| Crystal | Symmetry | System | Functional | Computed band gap [eV] | observed |
|---|---|---|---|---|---|
| AgAlSe2 (silver aluminum diselenide) | P3m1 | uniaxial strain ∥ [1-100]: +1.5% | mTASK | 2.50 | unstrained AgAlSe2 (I-42d): band gap = 2.5 eV |
| SrMgBiH | P4/nmm | - | DFT-HSE06 | 0.91 | - |
| SrZrSi2O7 | C2 | on the lattice of SrZrGe2O7 | r2SCAN50 | 9.59 | - |
| ZnSiAs2 (zinc silicon arsenide) | I-42d | keeping the ZnSiP2 lattice | DFT-HSE06 | 1.49 | unstrained ZnSiAs2 (chalcopyrite, I-42d): band gap = 1.7 eV (300 K, direct) |
| HfNi2Si3 | P-4m2 | - | DFT-HSE06 | 0.00 | - |
| TlSnGaF6 | P3 | - | ωB97X | 9.96 | - |
| Mg2Zn3CdSe4Te2 | Cm | - | HISS | 1.85 | - |
| CuIn3P2Se2 | P-4m2 | - | HSEsol | 0.78 | - |
| ScHfIr2 | Cmmm | - | DFT-PBEsol | 0.00 | - |
| HfTi2GeO8 | Pmmm | - | CAM-B3LYP | 6.07 | - |
| wolframite-type scandium tantalate | P2/c | under biaxial strain of +0.75% in the (010) plane | DFT-HSE06 | 5.75 | - |
| MgV4AlC2 | P-6m2 | - | DFT-HSE06 | 0.00 | - |
| Sb2CrO2Te3 | I4/mmm | keeping the Sb2CrO2Se3 lattice | DFT-HSE06 | 0.00 | - |
| Mg2CdZn2O5 | R3m | - | HSEsol+SOC | 2.12 | - |
| Cd2SnO4 (cadmium orthostannate) | C2/m | - | r2SCAN+D3(BJ)-ATM | 1.07 | - |
| Fe3PdC | Pm-3m | - | DFT-HSE06 | 0.00 | - |
| MgHfN2 | R-3m | keeping the MgTiN2 lattice | B3PW91 | 2.14 | - |
| Ti6PtTe2 | P-62m | - | mBEEF | 0.00 | - |
| BaSrMg4 | Imm2 | - | HISS | 0.00 | - |
| ZrSbSe | Immm | - | DFT-HSE06 | 0.00 | - |
| CrAl2Ga2 | Fmmm | - | DFT-HSE06 | 0.00 | - |
| Au2Al | I4/mcm | - | HSEsol | 0.00 | Au2Al (phase not stated): band gap = 0 eV (metallic, no gap) |
| V3Cr | Fm-3m | - | DFT-HSE06 | 0.00 | - |
| Rb2Cu2TeSe | Amm2 | - | DFT-HSE06 | 2.48 | - |